DFT results

Formula & Space group & Case & Method & Remark & Result & lab value \\
\hline
Ir2USi2 & P4/nmm & - & PET-OMat-S (machine-learned potential) & not the ground state & volume 16.7 Å³/atom & volume 16.25 Å³/atom (diffraction) \\
Co4FeTi & F-43m & - & MACE-MPA-0 (machine-learned potential) & - & lowest zone-center optical phonon frequency (negative if imaginary) 43.02 cm-1 & - \\
PdAgF4 & C2/m & - & r2SCAN & - & Debye temperature derived from elastic moduli 208.4 K & - \\
MoTi5CrN7 & R3m & constrained to the CrTi5HfN7 lattice & HSE06 & - & computed band-gap energy 0.00 eV & - \\
In5N3As2 & C2 & - & PBEsol & - & compression modulus 92 GPa & - \\
ordered Ta0.5Nb0.5As & Imm2 & +2.4% biaxial strain in (001), no Poisson relaxation & vdW-DF2 & - & lowest zone-center optical phonon frequency (negative if imaginary) 108.0 cm-1 & - \\
HgBe4S2Te3 & R3m & - & r2SCAN & - & heat of formation -0.49 eV atom⁻¹ & - \\
CoNbHfSi2 & C2/m & - & r2SCAN & - & minimum distance from Si to its nearest neighbors 2.214 Å; maximum first-shell bond length around silicon 2.812 Å & - \\
WTiMo2Te8 & Imm2 & +1.2% uniaxial strain along [010] & rev-vdW-DF2 & - & volume 25.8 Å³/atom & - \\
ordered inverse spinel TiZn2O4 & - & (001) biaxial strain, ε = -0.75% & PBEsol & - & computed minimum vertical band gap 2.271 eV & unstrained TiZn2O4 (cubic inverse spinel, Fd-3m): optical gap 3.56 eV (direct Tauc plot, phase assigned within multiphase powder, diffuse reflectance Tauc plot) \\
Y5O & R-3m & - & SevenNet-l3i5 (machine-learned potential) & - & G_H 14.48 GPa; E_VRH 39.30 GPa; elastic constant C11 69.10 GPa; elastic constant C12 34.07 GPa; elastic constant C13 32.88 GPa; elastic constant C33 75.60 GPa & - \\
Al6Mn5 & Immm & - & r²SCAN+rVV10 & - & DOS near E_F (about ±0.4 eV) 0.461 states/eV per atom; degree of spin polarisation around E_F -33.60 %; largest on-site spin moment 3.138 μB & - \\